[DFT (PBEsol)] Pb2BeSSe2 (#164): calculated VBM–CBM gap = 0.00 eV
[DD-PBE0] SiS2 (P42/nmc), on the lattice of GeS2: calculated VBM–CBM gap = 2.92 eV
[DFT-LDA] NiP2 (#58), at the lattice parameters of NiAs2: calculated VBM–CBM gap = 0.00 eV [observed: unstrained NiP2 (monoclinic, C2/c): band gap 0.5 eV (polycrystal, thermal gap extrapolated to 0 K, resistivity vs temperature)]
[PBE0+SOC] Mg2PbS3 (P-3m1): calculated VBM–CBM gap = 2.20 eV
[HSE06 hybrid DFT] SnSi2 (#44), at the lattice parameters of GeSi2: calculated VBM–CBM gap = 0.49 eV
[PBEsol+DMFT] NiSrC (#131): calculated VBM–CBM gap = 0.00 eV
[HSE03] AlRu2B2 (P4/mbm): calculated VBM–CBM gap = 0.00 eV
[GW (G0W0 from PBE)] face-centered cubic Au: calculated VBM–CBM gap = 0.00 eV [observed: band gap 0 eV (a metal, no gap)]
[MGGAC] AlIn2YN4 (#6): calculated VBM–CBM gap = 1.35 eV
[HSE06 hybrid DFT] ordered In0.2Al0.8P (#44): calculated VBM–CBM gap = 2.10 eV
[HSEsol] ordered Cd0.5Hg0.5Te (#122): calculated VBM–CBM gap = 0.57 eV
[HSE06 hybrid DFT] Pt2MnTa (#69): calculated VBM–CBM gap = 0.00 eV
[M06-SX] ordered HfS0.5Se1.5 (#12): calculated VBM–CBM gap = 1.44 eV [observed: HfS0.5Se1.5 (alloy, P-3m1): band gap 1.35 eV (300 K, optical absorption edge)]
[GLLB-SC] ordered Ga0.25Al0.75N (#156), uniaxial [0001] strain of +2.4%: calculated VBM–CBM gap = 4.96 eV [observed: Ga0.25Al0.75N (alloy, wurtzite, P63mc): band gap 5.25 eV (film, 300 K, deep-UV photoluminescence)]
[r2SCAN meta-GGA] GaInMg4Sb2N8 (#6): calculated VBM–CBM gap = 1.67 eV
[HISS] CaGeO3 perovskite (Pnma), +0.5% uniaxial strain along [001]: calculated VBM–CBM gap = 4.82 eV
[DD-r²SCANH] IrCsTe2 (#166), uniaxial [0001] strain of +2.25%: calculated VBM–CBM gap = 1.60 eV
[HSE06 hybrid DFT] Hg2Cd4SSe5 (#156): calculated VBM–CBM gap = 0.80 eV
[r²SCAN+rVV10] rock-salt TaC: calculated VBM–CBM gap = 0.00 eV
[r²SCAN+D3(BJ)-ATM] Ga7N2P4As (#160): calculated VBM–CBM gap = 0.00 eV
[r2SCAN meta-GGA] MgHg2Zn3Te6 (P3m1): calculated VBM–CBM gap = 0.73 eV
[HSEsol] NbHf2Zr3N6 (#156), at the lattice parameters of Zr3Ti2NbN6: calculated VBM–CBM gap = 0.00 eV
[DFT (PBEsol)] Al2GaN2Sb (#119): calculated VBM–CBM gap = 0.00 eV
[DFT-LDA] Mg3CdTeS3 (R3m): calculated VBM–CBM gap = 1.45 eV
[HSE06 hybrid DFT] ordered Ta0.5Nb0.5Cr2 (#119): calculated VBM–CBM gap = 0.00 eV
[HSE06 hybrid DFT] Pb2SrO2I2 (#12), biaxially strained by +3% in the (001) plane, cell otherwise fixed: calculated VBM–CBM gap = 3.38 eV
[HSE06 hybrid DFT] Y2LuAlO6 (R-3), on the lattice of La2LuAlO6: calculated VBM–CBM gap = 5.70 eV
[HSE06 hybrid DFT] PbGe7 (P3m1): calculated VBM–CBM gap = 0.00 eV
[HSE06 hybrid DFT] Cd3AsBr2Cl (#6), at the lattice parameters of Cd3SbBr2Cl: calculated VBM–CBM gap = 1.69 eV
[M06-SX] GaRuSr2 (#160), (0001) in-plane biaxial strain of -1.5%: calculated VBM–CBM gap = 0.00 eV
[r2SCAN meta-GGA] Y2Sc3N5 (C2/m): calculated VBM–CBM gap = 0.46 eV
[HSE06 hybrid DFT] In2Al2N2PAs (#25), (100) in-plane biaxial strain of +2%: calculated VBM–CBM gap = 0.00 eV